Pd2CuAl3 in P-3m1; GGA-PBEsol; bulk resistivity at room temperature: 8 μΩ-cm
Pb2CdSn3Te6 in C2/m; GGA-PBEsol; D_calc: 7.314 g/cc; avg. NN distance rNN: 3.098 Å; unit cell dimension a: 19.37 Å; b-axis lattice constant: 4.460 Å; c: 8.901 Å; angle β between the conventional lattice vectors a and c: 103.2 °
Au2SnSb in R-3m, under biaxial strain of -0.75% in the (11-20) plane; HSE; atomic volume: 23 Å^3/atom
Zr2MoWGe4Si4 in C222; HSE (remark: without LO-TO splitting); maximum zone-center phonon frequency (no LO-TO splitting): 413 cm^-1
Nb3VMo4 in P4/mmm; AM05; density of electronic states g(E) within roughly 0.2 eV on either side of the Fermi level: 0.627 states/eV per atom
TiPd2 in I4/mmm, under uniaxial strain of +2% in the [100] direction; DFT-LDA; calculated E_gap: 0.0 eV
CuSbSe in Pnma; PET-OMAD-S (machine-learned potential); ΔHf: -0.1 eV per atom
MoIrPt8 in P4/m; MS-B86bl; ΔHf: -0.2 eV per atom
CdI3 in C2; HSE (remark: doubtful: it relaxed to a cell whose proportions differ from the given one's by over 8%); ΔHf: -0.7 eV per atom
TiSnPtS6 in P3m1, [1-100]–[11-20] shear strain: +1.8%; rVV10; shear stress τ: 0.882 GPa
TaIr in P4/mmm, +1.5% uniaxial strain along [100], other dimensions held; PBEsol+SOC; density of electronic states g(E) within roughly 0.2 eV on either side of the Fermi level: 0.776 states/eV per atom; average Fermi velocity: 5.935 10⁵ m/s
FrScS2 in P63/mmc; GGA-PBEsol; atomic volume: 26 Å^3/atom
WRu2Ni in P4/mmm, +1% uniaxial strain along [001]; HSE (remark: without LO-TO splitting); maximum zone-center phonon frequency (no LO-TO splitting): 255 cm^-1
AgCuCdSiTe4 in I-4, under biaxial strain of +1% in the (110) plane; SevenNet-l3i5 (machine-learned potential); min. optical phonon freq. at Γ (imag. as negative): 34.91 cm^-1
RbCsI2O6 in Pm; MACE-MPA-0 (machine-learned potential); ΔHf: -1.2 eV per atom
β-Zn2P2O7; HISS (remark: without LO-TO splitting); maximum zone-center phonon frequency (no LO-TO splitting): 1178 cm^-1
Y2Co2Ga in Immm; r²SCAN; D_calc: 6.696 g/cc; avg. NN distance rNN: 2.566 Å; unit cell dimension a: 4.066 Å; b-axis lattice constant: 5.364 Å; c: 8.311 Å; mean distance d_avg of the 10 nearest atoms from the Co site: 2.783 Å [measured: a = 4.105, b = 5.382, c = 8.457 Å (single-crystal and powder diffraction, on the paper's own axes)]
LiMgSb in P63mc; HSE; calculated smallest valence-to-conduction band gap at the same k-point: 2.008 eV
BeCu2SnTe4 in I-4; GGA-PBEsol; bulk elastic modulus: 56 GPa
Rb2ZnF6 in Fm-3m; PET-MAD-S 1.6 (machine-learned potential); isotropic aggregate VP: 2.842 km s⁻¹; S-wave velocity of the polycrystalline material: 1.536 km s⁻¹; Debye temperature from elastic constants: 199.6 K
Al3BP3Sb in Amm2; r²SCAN; unit cell dimension a: 3.831 Å; b-axis lattice constant: 7.653 Å; c: 10.95 Å; D_calc: 3.169 g/cc; avg. NN distance rNN: 2.220 Å
CaAuZn3 in I4mm; HSE; min. optical phonon freq. at Γ (imag. as negative): 75.76 cm^-1
Eu2Cu2SiGe in P-6m2; mBEEF; net magnetization: 2.2 Bohr magnetons per atom
BaSr3Cl4I4 in I4mm, on the lattice of BaSr3Cl4Br4; SG4; calculated smallest valence-to-conduction band gap at the same k-point: 2.641 eV
Ti5MoSi2 in P-4m2; HSE12s+SOC; calculated E_gap: 0.0 eV
KBeAs in P-6m2; DFT-LDA; atomic volume: 21 Å^3/atom
FeSi-type MnSi; TPSS; density of electronic states g(E) within roughly 0.2 eV on either side of the Fermi level: 0.532 states/eV per atom; spin polarisation in the vicinity of the Fermi level: -63.81 %; maximum atom-resolved spin moment: 1.044 μB [measured: ordered moment = 0.4 μB (B20, for Mn, approximate, low-temperature helical phase)]
Au2Al2Se3Te in C2; PET-MAD-S 1.6 (machine-learned potential); atomic volume: 26 Å^3/atom
NaScTe2 in R-3m; DFT-LDA (remark: doubtful: it includes the strain energy of another functional's geometry); ΔHf: -1.2 eV per atom
MAX-phase Hf2AlC; HSE; atomic volume: 17 Å^3/atom
InGa3As4 in Pm; HSE; atomic volume: 24 Å^3/atom
MgPd5 in P-62m; HSEsol; calculated E_gap: 0.0 eV